{"formula": "Mg₂GeZnS₄", "sg": "P4mm, tetragonal", "xc": "optB88-vdW", "density of states within about 0.2 eV of the Fermi energy [states/eV per atom]": 0.049}
{"formula": "Nb₂CN", "sg": "C2/m, monoclinic", "xc": "DFT (LDA)", "ΔHf [eV/atom]": -1.17}
{"formula": "beta-calcium digermanide", "xc": "DFT-PBE", "atomic volume [Å3/atom]": 24.4}
{"formula": "Au₃Sn₃Si", "sg": "Cm, monoclinic", "xc": "PET-OMat-S (machine-learned potential)", "bulk modulus [GPa]": 64}
{"formula": "gallium(III) phosphide", "sg": "P6₃/mmc, hexagonal", "xc": "GFN1-xTB (tight binding)", "atomic volume [Å3/atom]": 18.9, "experimental value": "GaP (F-43m): volume 20.24 Å³/atom (diffraction)"}
{"formula": "zirconium(IV) chloride", "sg": "P2/c, monoclinic", "xc": "PBE+D3(BJ)", "atomic volume [Å3/atom]": 27.2, "experimental value": "volume 27.82 Å³/atom (diffraction)"}
{"formula": "In₂BAl₂N₅", "sg": "R3m, rhombohedral", "xc": "rVV10", "conduction-band effective mass [m0]": 0.16}
{"formula": "Lu₂ScMg₉", "sg": "P3̄m1, trigonal", "xc": "PET-OMAD-S (machine-learned potential)", "C11 [GPa]": 72.60, "C12 [GPa]": 34.86, "C13 [GPa]": 15.75, "C33 [GPa]": 99.73, "C44 [GPa]": 10.80}
{"formula": "PbSiCTe", "sg": "R3m, rhombohedral", "xc": "DFT (LDA)", "atomic volume [Å3/atom]": 25.9}
{"formula": "ScPt3", "sg": "Pm-3m", "case": "on the lattice of YPt3", "xc": "DFT-PBEsol", "softest optical mode frequency at q = 0 (negative if unstable) [cm-1]": 102.2}
{"formula": "antiperovskite Sc₃InN", "sg": "Pm3̄m, cubic", "xc": "DFT-PBE", "ΔHf [eV/atom]": -1.13}
{"formula": "TiSnS₃Se", "sg": "P3m1, trigonal", "xc": "rVV10", "C44 [GPa]": 7.76}
{"formula": "chalcopyrite AGSe", "sg": "I4̄2d, tetragonal", "case": "uniaxially strained by +0.8% along [100]", "xc": "DFT-PBEsol", "c [Å]": 11.11, "ρ_calc [g/cm³]": 5.688, "⟨dNN⟩ [Å]": 2.478, "minimum first-shell distance around Ga [Å]": 2.437, "distance from gallium to the furthest atom in its first coordination sphere [Å]": 2.438, "average Poisson strain [%]": -0.344, "experimental value": "unstrained AgGaSe2 (chalcopyrite, I-42d): a = 5.985, c = 10.9 Å (298 K), density 5.84 g/cm³ (X-ray)"}
{"formula": "SnSiC2", "sg": "P-4m2", "case": "+3% biaxial strain in the (110) plane", "xc": "PBE+D3", "remark": "doubtful", "strain-induced change in total energy [meV atom⁻¹]": 21.26, "mean in-plane stress (negative in compression) [GPa]": 8.399}
{"formula": "Cd5S4Se", "sg": "R3m", "case": "at 6 GPa", "xc": "DFT-PBE", "volume change [%]": -8.920}
{"formula": "Au5CuSn6", "sg": "P-3m1", "xc": "WC", "density of states within about 0.4 eV of the Fermi energy [states/eV per atom]": 0.325}